Within HSE06, a sheet of InS (two layers, turned 180°, S over a hollow) is found to have an electron affinity of 4.32 eV. A sheet of IrO2 was studied in rev-vdW-DF2, where its formation energy equals -0.60 eV/atom. Au3Ir2 (Immm) was studied in PBE (remark: doubtful: it includes the strain energy of another functional's geometry), where its formation energy equals 0.45 eV/atom. Within PET-OMAD-S (machine-learned potential), PbTaS2 (P63/mmc) is found to have a formation energy of -0.95 eV/atom. ordered CsPbBr1.5Cl1.5 (R-3m) (1/1 superlattice) was studied in HSE06@PBE (remark: doubtful: the k-mesh, or the interpolation on it, may be too coarse), where its computed band gap equals 2.25 eV. In experiments on CsPbBr1.5Cl1.5 (alloy, Pnma), the band gap is 2.6 eV (diffuse reflectance). A nanosheet of GaIn2Se4 (bilayer, 180° twist, Se on top of In) was studied in PBE+D3(BJ), where its density of states within about 0.2 eV of the Fermi level equals 0.443 states/eV per atom and its binding energy of the two layers equals 0.304 J/m². A nanosheet of NbNBr (two monolayers stacked with a 180° twist, bromine above bromine) was studied in PBE+D3(BJ), where its lattice constant a equals 3.305 Å, its mean distance to the nearest neighbour equals 2.278 Å, its height between the outermost atoms equals 8.241 Å and its spacing of the two layers' centres equals 5.526 Å. Within AM05, NbZrN2 (C2/m) is found to have a density of states within about 0.4 eV of the Fermi level of 0.353 states/eV per atom. BiYO2Cl2 (P4mm) (1/1 superlattice) was studied in LDA (remark: doubtful), where its hole mass (harmonic mean over directions) equals 0.661 m_e. Within PET-OMAD-S (machine-learned potential), VNbSc2Si4 (Pm) (1/1 superlattice) is found to have a formation energy of -0.73 eV/atom. Within SCAN, PtFeNi6 (Fm-3m) (1/1 superlattice) (remark: doubtful: it includes the strain energy of another functional's geometry) is found to have a formation energy of -0.13 eV/atom. Within vdW-DF-cx, a nanosheet of Bi2MnTe4 (2L, parallel orientation, Te eclipsing Te) is found to have a computed band gap of 0.69 eV. Within r²SCAN, Mo2W (Fmmm) is found to have a density of states within about 0.4 eV of the Fermi level of 0.538 states/eV per atom. A nanosheet of PtSSe (parallel bilayer, S-on-Se stacking) was studied in RPBE, where its computed band gap equals 0.91 eV. Within Stillinger-Weber (force field), ordered CdS0.5Te0.25Se0.25 (Pm) (2/2 superlattice) is found to have a volume of 27.7 Å³/atom. A nanosheet of bismuth telluride was studied in HSEsol, where its computed smallest direct gap equals 1.780 eV.